Al3Ga6Fe2Ca (P6/mmm, hexagonal) / DFT (PBE) / cell length a 8.100 Å / unit-cell parameter c 3.575 Å
Al3GaN4 (P3m1), at 4.5 GPa / DFT (PBE) / cell length a 3.127 Å / unit-cell parameter c 20.16 Å / ρ_calc 4.022 g/cm3 / avg. NN distance rNN 1.900 Å / shortest center-to-vertex distance in the Al coordination polyhedron 1.895 Å / maximum distance from Al to its first-shell neighbors 1.898 Å
ordered Sc0.5Al0.5N (P3m1, trigonal) / DFT (PBEsol) / cell length a 3.328 Å / unit-cell parameter c 5.100 Å / ρ_calc 3.393 g/cm3 / avg. NN distance rNN 1.939 Å / shortest center-to-vertex distance in the Sc coordination polyhedron 2.013 Å / maximum distance from Sc to its first-shell neighbors 2.145 Å
CuFeI4 (Cm), -4.5% biaxial strain in the (001) plane / rev-vdW-DF2 / cell length a 6.762 Å / unit-cell parameter b 3.684 Å / unit-cell parameter c 13.64 Å / ρ_calc 6.129 g/cm3 / avg. NN distance rNN 2.720 Å / shortest center-to-vertex distance in the I coordination polyhedron 2.692 Å
4H-MnBaO3, ε_biax = +1.5% in the (11-20) plane / DFT (PBEsol) (remark: not the ground state) / cell length a 5.667 Å / unit-cell parameter c 9.321 Å / ρ_calc 6.232 g/cm3 / avg. NN distance rNN 2.092 Å / shortest center-to-vertex distance in the Mn coordination polyhedron 1.905 Å / maximum distance from Mn to its first-shell neighbors 1.953 Å; vs experiment: unstrained MnBaO3 (4H, P63/mmc): a = 5.638, c = 9.224 Å; unstrained MnBaO3 (β, hexagonal, P63/mmc): density = 6.07 g/cm³ (pycnometry)
wurtzite CdS (P63mc), at 3 GPa / DFT (PBE) / cell length a 4.130 Å / unit-cell parameter c 6.726 Å / ρ_calc 4.828 g/cm3 / avg. NN distance rNN 2.526 Å / shortest Cd nearest-neighbor distance 2.526 Å; vs experiment: CdS (greenockite, hexagonal, P63mc) at ambient pressure: density = 4.82 g/cm³; CdS (wurtzite, P63mc) at ambient pressure: a = 4.135, c = 6.749 Å (298 K)
ordered Mg0.5Zn0.5O (Pmc21, orthorhombic) / DFT (PBEsol) / cell length a 3.270 Å / unit-cell parameter b 5.609 Å / unit-cell parameter c 5.158 Å / ρ_calc 4.271 g/cm3 / avg. NN distance rNN 1.967 Å / shortest center-to-vertex distance in the O coordination polyhedron 1.963 Å
CrWB2 (Amm2), -1.2% biaxial strain in the (100) plane / DFT (LDA) / cell length a 2.998 Å / unit-cell parameter b 2.993 Å / unit-cell parameter c 8.014 Å / ρ_calc 11.89 g/cm3 / avg. NN distance rNN 2.005 Å / shortest center-to-vertex distance in the B coordination polyhedron 1.794 Å
ordered Sc0.5In0.5N (C2/m, monoclinic), uniaxial strain ∥ [001]: -1.2% / DFT (PBE) / cell length a 10.85 Å / unit-cell parameter b 3.282 Å / unit-cell parameter c 5.572 Å / ρ_calc 6.371 g/cm3 / avg. NN distance rNN 2.273 Å / shortest center-to-vertex distance in the Sc coordination polyhedron 2.255 Å
MoHfNa2O6 (R3, rhombohedral) / DFT (PBEsol) / cell length a 5.503 Å / unit-cell parameter c 13.62 Å / ρ_calc 5.807 g/cm3 / avg. NN distance rNN 2.018 Å / shortest center-to-vertex distance in the Na coordination polyhedron 2.390 Å / maximum distance from Na to its first-shell neighbors 2.406 Å
Co2Fe2Bi2O9 (P21/c, monoclinic) / PBE+U / cell length a 6.089 Å / unit-cell parameter b 8.626 Å / unit-cell parameter c 7.919 Å / angle between the a and c axes of the conventional cell 90.40 deg
ilmenite-type TiCdO3, ε_biax = -1% in the (0001) plane / DFT (PBEsol) / cell length a 5.189 Å / unit-cell parameter c 15.00 Å / ρ_calc 5.932 g/cm3 / avg. NN distance rNN 1.944 Å / shortest center-to-vertex distance in the Cd coordination polyhedron 2.211 Å / maximum distance from Cd to its first-shell neighbors 2.404 Å; vs experiment: unstrained TiCdO3 (E2_2 (ilmenite type), R-3): a = 5.26, c = 14.94 Å; unstrained TiCdO3 (ilmenite, R-3): density = 5.8 g/cm³
NiPdSi2 (P21/m, monoclinic), ε_biax = +3% in the (001) plane / DFT (PBE) / cell length a 5.582 Å / unit-cell parameter b 3.516 Å / unit-cell parameter c 5.731 Å / ρ_calc 6.534 g/cm3 / avg. NN distance rNN 2.358 Å / shortest center-to-vertex distance in the Pd coordination polyhedron 2.455 Å
Mg2PBr (R3m, rhombohedral) / PBE+D3(BJ) / cell length a 4.237 Å / unit-cell parameter c 20.43 Å / ρ_calc 2.502 g/cm3 / avg. NN distance rNN 2.482 Å
BeZnO2 (Pmn21) / DFT (PBE) / cell length a 2.937 Å / unit-cell parameter b 5.402 Å / unit-cell parameter c 4.724 Å / ρ_calc 4.714 g/cm3 / avg. NN distance rNN 1.732 Å / shortest center-to-vertex distance in the Be coordination polyhedron 1.623 Å
tetragonal chalcocite (Cu2S) / DFT (r2SCAN) / cell length a 4.060 Å / unit-cell parameter c 10.60 Å / ρ_calc 6.053 g/cm3 / avg. NN distance rNN 2.273 Å / shortest center-to-vertex distance in the Cu coordination polyhedron 2.273 Å / maximum distance from Cu to its first-shell neighbors 2.734 Å; vs experiment: a = 3.996, c = 11.287 Å (diffraction), density = 5.93 g/cm³ (tetragonal, quenched high-pressure form, specific gravity)
ordered LiTa0.5Nb0.5O3 (R-3, rhombohedral), under 7.5 GPa / DFT (PBE) / cell length a 5.118 Å / unit-cell parameter c 13.69 Å / ρ_calc 6.156 g/cm3 / avg. NN distance rNN 1.948 Å / shortest center-to-vertex distance in the O coordination polyhedron 1.939 Å / maximum distance from O to its first-shell neighbors 1.983 Å
NaInO (P4/mmm, tetragonal), ε_biax = +0.75% in the (001) plane / DFT (PBE) / cell length a 3.442 Å / unit-cell parameter c 4.506 Å / ρ_calc 4.784 g/cm3 / avg. NN distance rNN 2.313 Å / shortest center-to-vertex distance in the O coordination polyhedron 2.253 Å / maximum distance from O to its first-shell neighbors 2.434 Å
PbTiO3 (Amm2), +1.5% biaxial strain in the (001) plane / DFT (PBE) / cell length a 3.972 Å / unit-cell parameter b 5.780 Å / unit-cell parameter c 5.795 Å / ρ_calc 7.566 g/cm3 / avg. NN distance rNN 1.988 Å / shortest center-to-vertex distance in the Pb coordination polyhedron 2.413 Å; vs experiment: unstrained PbTiO3 (P4mm): density = 7.78 g/cm³ (ceramic)
VB3Si (P21/c, monoclinic) / DFT (PBE) / cell length a 6.016 Å / unit-cell parameter b 5.887 Å / unit-cell parameter c 5.936 Å / angle between the a and c axes of the conventional cell 117.3 deg
Ti2NiMgO6 (R3, rhombohedral), under 5 GPa / DFT (PBEsol) / cell length a 4.984 Å / unit-cell parameter c 13.59 Å / ρ_calc 4.681 g/cm3 / avg. NN distance rNN 1.890 Å / shortest center-to-vertex distance in the Ti coordination polyhedron 1.858 Å / maximum distance from Ti to its first-shell neighbors 2.082 Å
WMoO6 (Cmmm) / DFT (r2SCAN) / cell length a 7.393 Å / unit-cell parameter b 12.81 Å / unit-cell parameter c 7.602 Å / ρ_calc 5.201 g/cm3 / avg. NN distance rNN 1.900 Å / shortest center-to-vertex distance in the O coordination polyhedron 1.895 Å
MoTi (C2/m, monoclinic), uniaxial strain ∥ [001]: +0.75% / DFT (LDA) / cell length a 9.914 Å / unit-cell parameter b 3.088 Å / unit-cell parameter c 6.379 Å / ρ_calc 7.856 g/cm3 / avg. NN distance rNN 2.635 Å / shortest center-to-vertex distance in the Ti coordination polyhedron 2.623 Å
LuYSi2O7 (C2/m, monoclinic) / DFT (r2SCAN) / cell length a 10.47 Å / unit-cell parameter b 8.912 Å / unit-cell parameter c 6.830 Å / ρ_calc 5.088 g/cm3 / avg. NN distance rNN 1.737 Å / angle between the a and c axes of the conventional cell 117.8 deg
NiYTm2 (Pnma, orthorhombic) / DFT (PBE) / cell length a 6.795 Å / unit-cell parameter b 9.454 Å / unit-cell parameter c 6.254 Å
InKP2S7 (C2, monoclinic) / DFT (r2SCAN) / cell length a 8.798 Å / unit-cell parameter b 10.07 Å / unit-cell parameter c 6.461 Å / ρ_calc 2.593 g/cm3 / avg. NN distance rNN 2.202 Å / angle between the a and c axes of the conventional cell 99.85 deg; vs experiment: a = 8.751, b = 9.969 Å (X-ray diffraction, on the paper's own axes); InKP2S7 (phase not stated): density = 2.686 g/cm³ (single crystal, calculated from X-ray cell)
Ga3InN3Sb (P3m1, trigonal), ε_biax = -0.8% in the (0001) plane / rVV10 / cell length a 3.220 Å / unit-cell parameter c 14.65 Å / ρ_calc 6.160 g/cm3 / avg. NN distance rNN 2.108 Å / shortest center-to-vertex distance in the In coordination polyhedron 2.273 Å / maximum distance from In to its first-shell neighbors 2.273 Å
ordered Ni2Ge0.5Si0.5 (Pmc21, orthorhombic) / DFT (PBEsol) / cell length a 3.742 Å / unit-cell parameter b 7.108 Å / unit-cell parameter c 4.984 Å / ρ_calc 8.404 g/cm3 / avg. NN distance rNN 2.319 Å / shortest center-to-vertex distance in the Si coordination polyhedron 2.279 Å
Al8Co4Hf (I4/mmm, tetragonal) / DFT (PBEsol) / cell length a 8.360 Å / unit-cell parameter c 5.016 Å / ρ_calc 5.968 g/cm3 / avg. NN distance rNN 2.506 Å
ordered Mg0.5Cd0.5Te (P3m1, trigonal), under 2 GPa / DFT (PBEsol) / cell length a 4.505 Å / unit-cell parameter c 7.349 Å / ρ_calc 5.039 g/cm3 / avg. NN distance rNN 2.751 Å / shortest center-to-vertex distance in the Te coordination polyhedron 2.740 Å / maximum distance from Te to its first-shell neighbors 2.774 Å
HgPb2S2Se (P3m1, trigonal) / DFT (PBEsol) / cell length a 4.142 Å / unit-cell parameter c 9.948 Å / ρ_calc 8.518 g/cm3 / avg. NN distance rNN 2.873 Å
Nb5TaN6 (Pmm2, orthorhombic) / DFT (PBEsol) / cell length a 2.932 Å / unit-cell parameter b 8.568 Å / unit-cell parameter c 5.067 Å / ρ_calc 9.517 g/cm3 / avg. NN distance rNN 2.210 Å / shortest center-to-vertex distance in the Ta coordination polyhedron 2.204 Å